Computed values

1. YScCCl2 (R3m): r²SCAN+rVV10 formation energy -1.8 eV per atom
2. hexagonal CrN (P63/mmc): r²SCAN, averaged at 300 K mean hole mass 2.70 mₑ
3. orthorhombic KBa2Nb3O10 (Cmcm): HSE06 calculated band gap 2.8 eV
4. orthorhombic Cs2GeCl4 (Pnma): DD-r²SCANH with spin-orbit coupling calculated band gap 5.6 eV
5. rhombohedral CoO2H (R-3m): r²SCAN+U highest vibration at Γ, without the longitudinal shift 1354 cm⁻¹
6. monoclinic ZnWO4: r2SCAN highest vibration at Γ, without the longitudinal shift 901 cm⁻¹, strongest Raman line between 120 and 400 cm⁻¹ 344 cm⁻¹, scattering efficiency of the strongest Raman line between 120 and 400 cm⁻¹ 246.1 10⁻⁹ per cm and steradian, scattering efficiency of all the Raman lines between 120 and 400 cm⁻¹, longitudinal ones aside 599.2 10⁻⁹ per cm and steradian, share of the strongest Raman line between 120 and 400 cm⁻¹ in the spectrum's area 11 %; vs measured: highest zone-centre phonon = 908 cm⁻¹ (wolframite, monoclinic, powder, 300 K, Raman scattering)
7. orthorhombic Ba2Sr (Cmcm): r²SCAN+rVV10 volume 60 Å³ per atom
8. trigonal CdGeP2S6 (P3): r²SCAN+D4 density 3.30 g/cm³
9. SbNTeO7 (C2): r²SCAN+D4 calculated least direct gap 2.17 eV
10. Cs2PbF6 (P-3m1): HSE06 volume 21 Å³ per atom
11. tetragonal CuFe2GaTe4 (I-42m): r²SCAN+rVV10 electron effective mass 0.95 electron masses
12. MoAl5 (P6322): PBEsol, at 300 K with vibrations volume at 300 K with vibrations by PBEsol 15.34 Å³ per atom; vs measured: volume = 15.43 Å³/atom (diffraction)